Simulation summary

compound; symmetry; method; formation energy from the elements [eV atom⁻¹]; observed
RbRh2P2; I4/mmm; r2SCAN+rVV10; -0.83; -
PrAgAl3; I4mm; DFT (r2SCAN); -0.45; -
HfCoP; Pnma; DFT (PBEsol); -1.23; -
BaSrIr4; F-43m; DFT (PBE); -0.14; -
Ho2Mo2C3; C2/m; DFT (r2SCAN); -0.48; -
BiTeI; P3m1; r2SCAN+D4; -0.42; formation enthalpy = -82.58 kJ/mol, or -0.2853 eV/atom (298 K, EMF data of Aliev and Babanly 2008)
wurtzite GeSi; -; DFT (r2SCAN); 0.03; -
IrGaSn; F-43m; DFT (r2SCAN); -0.32; -
NdNi2Si2; I4/mmm; DFT (r2SCAN); -0.82; -
LaNiAs; P-6m2; DFT (PBE); -1.06; -
LaPtSi; I41md; DFT (r2SCAN); -1.25; -
GaAlS3; C2/m; HSE06+D3; -1.02; -